DFT results

With PET-OMAD-S (machine-learned potential), we obtain for Ga4BPAs4 (space group Imm2, No. 44) (+1% biaxial strain in the (100) plane) a V/N of 20.4 Å3/atom.
Calculations on CuRh5Al9 (space group R3) (at 3 GPa) with DFT-r2SCAN yield a V/N of 14.9 Å3/atom.
With PET-MAD-S 1.6 (machine-learned potential), we obtain for mercury zinc selenide (HgZnSe2) (space group Cm, No. 8) (-1.5% uniaxial strain along [11-20]) a V/N of 26.0 Å3/atom.
With DFT-r2SCAN, we obtain for Mg4Pd3In (space group P4/mmm) (+2.4% uniaxial strain along [001]) a V/N of 17.1 Å3/atom.
With DFT-PBEsol, we obtain for orthorhombic Cu2BaSe2 a V/N of 21.0 Å3/atom. Experiment gives it a volume of 21.78 Å³/atom (diffraction).
Calculations on ZnIn4P4O (space group R3m) with SevenNet-0 (machine-learned potential) yield a V/N of 23.8 Å3/atom.
With DFT-r2SCAN, we obtain for intermetallic MnGaSn (space group I4/mmm, No. 139) (spins ferromagnetic) (remark: doubtful) a V/N of 19.0 Å3/atom.
Calculations on indium gallium aluminum nitride (InGa2Al4N7) (space group R3m, No. 160) with DFT-r2SCAN yield a V/N of 11.4 Å3/atom.
Calculations on intermetallic HfAu5Zn4 (space group P4/mmm, No. 123) (-1% biaxial strain in the (001) plane) with MACE-MPA-0 (machine-learned potential) yield a V/N of 16.8 Å3/atom.
With DFT-PBEsol, we obtain for TiTaHfCo6Si6 (space group Fmm2, No. 42) a V/N of 12.6 Å3/atom.
Calculations on Ta3Sn (space group Pm-3n) (+3% uniaxial strain along [111]) with PET-OMat-S (machine-learned potential) yield a V/N of 19.0 Å3/atom. As measured, unstrained Ta3Sn (Pm-3n) has a volume of 18.36 Å³/atom (diffraction).
Calculations on Cr3Si-type Nb3Si (-0.75% biaxial strain in the (001) plane) with OFR2 yield a V/N of 16.1 Å3/atom. When unstrained Nb3Si (Pm-3m) is measured, the volume is 18.79 Å³/atom (diffraction).
With DFT-r2SCAN, we obtain for TaSi6CGe6 (space group R3m, No. 160) a V/N of 20.0 Å3/atom.
Calculations on zirconium gallium tin carbide (Zr4GaSnC2) (space group P-6m2, No. 187) with SG4 yield a V/N of 17.1 Å3/atom.
Calculations on intermetallic Zr3Pd4In2 (space group P-3m1, No. 164) with HISS yield a V/N of 18.2 Å3/atom.
With r2SCAN+D3(BJ), we obtain for 1T-VSe2 (space group P-3m1, No. 164) (at 1 GPa) a V/N of 19.8 Å3/atom.